DFT results

formula	space group	system	method	result	experiment
Cs<sub>4</sub>Cu<sub>4</sub>Se<sub>5</sub>	#12	-	r2SCAN	density 4.98 g/cm³; energy above competing phases 45 meV/atom; cohesive energy 3.14 eV/atom; states at Fermi level 0.52 per eV per atom	-
L21 Fe<sub>2</sub>CrGa	#225	-	PBEsol	net magnetic moment 0.2 μB/atom	saturation moment per atom = 0.65 μB (L2_1)
ScCuSn	P63mc	no spin	r2SCAN	volume 19 Å³/atom	-
platinum monoboride	#139	-	PBE	volume 14 Å³/atom	PtB (P63/mmc): volume = 9.91 Å³/atom (diffraction)
Ra2FeMoO6	P-6m2	-	r2SCAN	density 7.85 g/cm³; cohesive energy 5.46 eV/atom; states at Fermi level 0.28 per eV per atom	-
Ag<sub>2</sub>FeO<sub>4</sub>	#227	-	r2SCAN+rVV10	formation energy -0.7 eV/atom	-
Rb4Cu5O10	Fmmm	-	r2SCAN	density 4.18 g/cm³; energy above competing phases 46 meV/atom; cohesive energy 3.67 eV/atom; states at Fermi level 0.44 per eV per atom	-
AlMoO3	R-3	-	r2SCAN+U	magnetisation 0.00 T	-